Rb4SnS4 (P-43n): calculated and measured properties

Volume
- calculated, r2SCAN+rVV10: 33.61 Å³/atom
- calculated, HSE06: 34.77 Å³/atom
- experiment: 33.81 Å³/atom (294 K, diffraction)